DFT results

Q: What does DFT-HSE06 give for BeHgPb2S4 in P-42m?
A: The onset of strong absorption (10 per μm) is 2.180 eV, the reflectance at 589 nm is 30.77 %, the refractive index at 589 nm is 3.457, the extinction coefficient at 589 nm is 0.330, the refractive index at 193 nm is 1.543 and the extinction coefficient at 193 nm is 2.022.

Task: estimate the OFR2 result for Bi3O6Sc in R-3.
Answer: onset of strong absorption (10 per μm) 3.032 eV, reflectance at 589 nm 21.93 %, refractive index at 589 nm 2.762, extinction coefficient at 589 nm 0.000, refractive index at 193 nm 2.054 and extinction coefficient at 193 nm 1.773

Q: What does DFT-r2SCAN give for Mg on the Li site (next to 6 Cl) in ordered LiCl0.75Br0.25 in Pm-3m (1-in-32 replacement)?
A: The onset of strong absorption (10 per μm) is 7.322 eV, the reflectance at 589 nm is 9.905 %, the refractive index at 589 nm is 1.897, the extinction coefficient at 589 nm is 0.171, the refractive index at 193 nm is 2.186 and the extinction coefficient at 193 nm is 0.049.

Task: estimate the evGW0@r2SCAN result for InAl4Sb5 in Imm2.
Answer: onset of strong absorption (10 per μm) 2.452 eV, reflectance at 589 nm 35.75 %, refractive index at 589 nm 3.969, extinction coefficient at 589 nm 0.134, refractive index at 193 nm 0.911 and extinction coefficient at 193 nm 2.407

Task: estimate the r2SCAN0 result for Cl4Cu3Li in I-42m.
Answer: onset of strong absorption (10 per μm) 6.127 eV, reflectance at 589 nm 8.598 %, refractive index at 589 nm 1.830, extinction coefficient at 589 nm 0.000, refractive index at 193 nm 2.164 and extinction coefficient at 193 nm 0.286

Q: What does r2SCAN0 give for HfS6SnTi in Cm?
A: The onset of strong absorption (10 per μm) is 2.986 eV, the reflectance at 589 nm is 24.68 %, the refractive index at 589 nm is 2.974, the extinction coefficient at 589 nm is 0.000, the refractive index at 193 nm is 2.262 and the extinction coefficient at 193 nm is 1.487.

Task: estimate the SCAN result for stannite-type Cu2GeHgS4.
Answer: onset of strong absorption (10 per μm) 1.595 eV, reflectance at 589 nm 28.59 %, refractive index at 589 nm 2.986, extinction coefficient at 589 nm 0.915, refractive index at 193 nm 2.123 and extinction coefficient at 193 nm 1.404

Task: estimate the optB86b-vdW result for AgCdLiS4Si in I-4.
Answer: onset of strong absorption (10 per μm) 3.026 eV, reflectance at 589 nm 21.73 %, refractive index at 589 nm 2.745, extinction coefficient at 589 nm 0.061, refractive index at 193 nm 2.365 and extinction coefficient at 193 nm 1.474

Task: estimate the DFT-PBEsol result for iron orthotantalate in C2/m.
Answer: onset of strong absorption (10 per μm) 2.214 eV, reflectance at 589 nm 26.74 %, refractive index at 589 nm 3.108, extinction coefficient at 589 nm 0.304, refractive index at 193 nm 1.847 and extinction coefficient at 193 nm 1.400

Task: estimate the DFT-PBEsol result for tetragonal rutile tin(IV) oxide.
Answer: onset of strong absorption (10 per μm) 3.319 eV, reflectance at 589 nm 15.18 %, refractive index at 589 nm 2.263, extinction coefficient at 589 nm 0.158 and refractive index at 193 nm 2.379
Measurements on SnO2 (P42/mnm) find a refractive index of 2 (rutile, approximate).

Q: What does DFT-PBEsol give for Cd3Hg3Mg4S2Se8 in Pm?
A: The onset of strong absorption (10 per μm) is 2.096 eV, the reflectance at 589 nm is 25.10 %, the refractive index at 589 nm is 2.922, the extinction coefficient at 589 nm is 0.473, the refractive index at 193 nm is 2.102 and the extinction coefficient at 193 nm is 1.616.

Task: estimate the PBE0 result for ordered CdS0.75Se0.25 in Cm.
Answer: onset of strong absorption (10 per μm) 3.665 eV, reflectance at 589 nm 16.39 %, refractive index at 589 nm 2.361, extinction coefficient at 589 nm 0.001, refractive index at 193 nm 2.607 and extinction coefficient at 193 nm 0.897
In the lab, CdS0.75Se0.25 (alloy, P63mc) shows a refractive index of 2.32 (film, transmission).

Q: What does DFT-HSE06 give for BrCa4SbTe2 in Cccm?
A: The onset of strong absorption (10 per μm) is 2.702 eV, the reflectance at 589 nm is 22.51 %, the refractive index at 589 nm is 2.801, the extinction coefficient at 589 nm is 0.103, the refractive index at 193 nm is 1.859 and the extinction coefficient at 193 nm is 1.719.

Task: estimate the LAK result for B4C2SSe in I-4.
Answer: onset of strong absorption (10 per μm) 4.439 eV, reflectance at 589 nm 22.64 %, refractive index at 589 nm 2.816, extinction coefficient at 589 nm 0.002, refractive index at 193 nm 4.176 and extinction coefficient at 193 nm 1.784

Q: What does DFT-PBEsol give for Ag2HgS4Si in Pmn21?
A: The onset of strong absorption (10 per μm) is 2.170 eV, the reflectance at 589 nm is 28.29 %, the refractive index at 589 nm is 3.214, the extinction coefficient at 589 nm is 0.410, the refractive index at 193 nm is 2.031 and the extinction coefficient at 193 nm is 1.660.

Q: What does DFT-HSE06 give for Hf3Li4Pb4Rh4Ti in P-43m?
A: The onset of strong absorption (10 per μm) is 2.042 eV, the reflectance at 589 nm is 49.84 %, the refractive index at 589 nm is 5.692, the extinction coefficient at 589 nm is 0.779, the refractive index at 193 nm is 1.794 and the extinction coefficient at 193 nm is 2.559.

Q: What does DFT-HSE06 give for O8Si2TiZr in I-4m2?
A: The onset of strong absorption (10 per μm) is 4.701 eV, the reflectance at 589 nm is 11.19 %, the refractive index at 589 nm is 2.005, the extinction coefficient at 589 nm is 0.000, the refractive index at 193 nm is 2.094 and the extinction coefficient at 193 nm is 0.674.

Task: estimate the DFT-HSE06 result for Cd4S3Se2Zn in C2.
Answer: onset of strong absorption (10 per μm) 3.643 eV, reflectance at 589 nm 19.16 %, refractive index at 589 nm 2.555, extinction coefficient at 589 nm 0.062, refractive index at 193 nm 2.698 and extinction coefficient at 193 nm 1.428

Task: estimate the DFT-HSE06 result for BeHg2Te5Zn2 in Pm.
Answer: onset of strong absorption (10 per μm) 2.406 eV, reflectance at 589 nm 30.19 %, refractive index at 589 nm 3.392, extinction coefficient at 589 nm 0.380, refractive index at 193 nm 1.887 and extinction coefficient at 193 nm 2.322

Task: estimate the DFT-r2SCAN result for S on the Te site in FNa3Te in Pm-3m (1-in-8 replacement).
Answer: onset of strong absorption (10 per μm) 4.071 eV, reflectance at 589 nm 12.04 %, refractive index at 589 nm 2.063 and extinction coefficient at 589 nm 0.000

Task: estimate the revPBE0 result for Sn2Ge2SeTe3 in Cm (remark: doubtful).
Answer: onset of strong absorption (10 per μm) 1.395 eV, reflectance at 589 nm 67.93 %, refractive index at 589 nm 8.794, extinction coefficient at 589 nm 3.711, refractive index at 193 nm 1.230 and extinction coefficient at 193 nm 1.983

Task: estimate the mBJ result for GeN8SiSn2Zn4 in Pm.
Answer: onset of strong absorption (10 per μm) 3.890 eV, reflectance at 589 nm 16.92 %, refractive index at 589 nm 2.396, extinction coefficient at 589 nm 0.044, refractive index at 193 nm 2.498 and extinction coefficient at 193 nm 0.775

Q: What does mTASK give for O4SeTe in Pmc21?
A: The onset of strong absorption (10 per μm) is 5.160 eV, the reflectance at 589 nm is 10.59 %, the refractive index at 589 nm is 1.965, the extinction coefficient at 589 nm is 0.000, the refractive index at 193 nm is 2.290 and the extinction coefficient at 193 nm is 0.971.

Q: What does evGW0@PBEsol give for Bi3O2S4Sb in Cm?
A: The onset of strong absorption (10 per μm) is 2.477 eV, the reflectance at 589 nm is 34.10 %, the refractive index at 589 nm is 3.807, the extinction coefficient at 589 nm is 0.031, the refractive index at 193 nm is 1.327 and the extinction coefficient at 193 nm is 2.041.